Computed values

formula & symmetry & system & method & remark & result & lab value \\
\hline
CsCl & #216 & - & PW91 & doubtful: it includes the strain energy of another functional's geometry & E − E(CsCl-type) 23.59 meV atom⁻¹ & - \\
YC2 & #191 & - & PBEsol & - & electronic DOS in a window of about ±0.2 eV centered on the Fermi energy 0.405 states/eV per atom & - \\
VNbCO & #156 & - & r2SCAN & - & phonon contribution to the basal-plane electrical resistivity at room temperature 21.72 μΩ cm; ρph(300 K) along c 54.62 μΩ cm; λ 0.304; mean free path of electrons at room temperature 7.030 nm & - \\
wurtzite AlSb & - & - & LDA & - & calculated lowest direct bandgap 0.935 eV & AlSb (F-43m): smallest direct gap = 2.22 eV (300 K) \\
cubic BP & - & - & PBEsol+D3(BJ) & - & energy relative to wurtzite -9.40 meV atom⁻¹ & - \\
Ti2NbCN2 & #107 & - & PBEsol & without LO-TO splitting & highest-frequency Γ mode without LO–TO splitting 672 cm-1 & - \\
D022 VAl3 & I4/mmm & - & r2SCAN & without LO-TO splitting & highest-frequency Γ mode without LO–TO splitting 401 cm-1 & - \\
Ta2AsP & #187 & - & r2SCAN & - & average volume per atom 16.5 A^3/atom & - \\
B2AlP2Sb & P3m1 & - & PET-OMAD-S (machine-learned potential) & - & c44 56.70 GPa; Poisson's ratio (Hill) 0.255; hardness (Vickers, empirical estimate) 9.309 GPa; longitudinal sound velocity vl (polycrystalline) 6.938 km/s; polycrystalline transverse sound velocity 3.978 km/s; Debye temperature from elastic wave velocities 516.8 K & - \\
CsCl-type YCu & - & - & PET-OMAD-S (machine-learned potential) & - & Voigt–Reuss–Hill shear modulus 33.67 GPa; isotropic Young's modulus in the Voigt–Reuss–Hill (VRH) scheme 87.45 GPa; c11 111.9 GPa; c12 52.62 GPa; c44 36.68 GPa; Poisson's ratio (Hill) 0.299 & C11 = 113.4 GPa (300 K, experiment quoted from Morris et al. 2004), C12 = 47.7 GPa, C44 = 32.3 GPa (300 K, experiment quoted from Morris et al. 2004), Poisson's ratio = 0.3 (from measured elastic constants) \\
Mg3Sb2 & #164 & (0001) plane strained biaxially by +1.5% & PBE & - & E_strained − E_unstrained 3.469 meV atom⁻¹; avg. in-plane stress (+ = tension) 1.310 GPa & - \\
Al2PAs & #156 & (11-20) plane strained biaxially by +1.2% & PBE & - & calculated lowest direct bandgap 1.778 eV & - \\
K2S & #225 & - & PBE & - & average volume per atom 34.8 A^3/atom & volume = 33.65 Å³/atom (diffraction) \\
NiAl & R-3m & on the lattice of AgAl & PBEsol & - & mean nearest-neighbour distance 2.492 Å; mean bond length between the Ni site and its 12 nearest neighbours 2.736 Å & - \\
antifluorite Rb2Se & #225 & - & PBEsol & doubtful & directionally averaged hole effective mass (harmonic mean) 2.358 mₑ & - \\
NaCl & - & in the NaBr lattice & PBEsol & - & mean nearest-neighbour distance 2.958 Å; mean bond length between the Cl site and its 6 nearest neighbours 2.958 Å & - \\